DFT results

With RPBE, we obtain for Ni2 Pd1 Pt1 [Pmmm] a calculated band-gap energy of 0.0 eV.

With PBE, we obtain for Hf1 N2 Zr1 [P4/mmm] an a-axis length of 3.229 Å, a c lattice constant of 4.563 Å, a volumetric mass density of 10.39 g cm⁻³ and an average nearest-neighbor distance of 2.281 Å.

With TPSS, we obtain for Al2 S2 Te1 [I41md] a hole effective mass mh* harmonically averaged over directions of 1.776 mₑ.

Calculations on tetragonal copper cadmium germanium selenide ((001)-plane biaxial strain: -3.6%) with r2SCAN+D3(BJ) yield a calculated band-gap energy of 0.2 eV. Measurements on unstrained Cu2CdGeSe4 (tetragonal stannite, I-42m) find a band gap of 1.2 eV (single crystal, 300 K, optical absorption).

Calculations on Cd1 S5 Zn4 [R3m] with PBEsol yield a calculated minimum direct band gap of 1.546 eV. Measurements on Cd1 S5 Zn4 (alloy, F-43m) find a band gap of 3.25 eV (film, 190 nm, optical absorption).

Calculations on Cd4 Hg2 S3 Se3 [P-3m1] with r²SCAN yield a calculated band-gap energy of 0.0 eV.

Calculations on hafnium monocarbide [P63mc] with PBE yield a hole effective mass mh* harmonically averaged over directions of 0.944 mₑ.

Calculations on Ba3 Hf1 O9 Zr2 [P4/mmm] with PBEsol yield a ΔHf of -3.4 eV/atom.

Calculations on copper zinc tin sulfide [I-4] ([001]–[110] shear strain: +3%) with PBEsol yield an elastic strain energy of 2.392 meV per atom and a shearing stress of 1.306 GPa.

With PBEsol, we obtain for B2 ScAg a mean density of states in a window of roughly ±0.2 eV centred on EF of 0.819 states/eV per atom and a mean carrier speed at the Fermi energy of 4.524 10⁵ m/s.

With PET-OMAD-S (machine-learned potential), we obtain for Al2 B1 P3 [C222] a ΔHf of -0.4 eV/atom.

Calculations on Se4 Sn1 Zr1 [P2/m] (under an applied pressure of 4 GPa) with LDA yield a calculated band-gap energy of 0.0 eV.

Calculations on Co1 Ge1 Ir1 Si1 [P21] (-2% [001] uniaxial strain) with r²SCAN yield a calculated band-gap energy of 0.0 eV.

Calculations on HfZrO4 [I41/a] with rVV10 (remark: doubtful) yield a hole effective mass mh* harmonically averaged over directions of 1.625 mₑ.

With HSE06@PBE, we obtain for C2 K2 Pt1 [P-3m1] ([11-20]–[1-100] shear strain: +5.4%) a calculated minimum direct band gap of 1.629 eV.

Calculations on Ge1 Hf2 [I4/mcm] ((001)-plane biaxial strain: -2%) with PBE yield a mean density of states in a window of roughly ±0.2 eV centred on EF of 0.407 states/eV per atom and an average in-plane stress (tensile positive) of -6.162 GPa.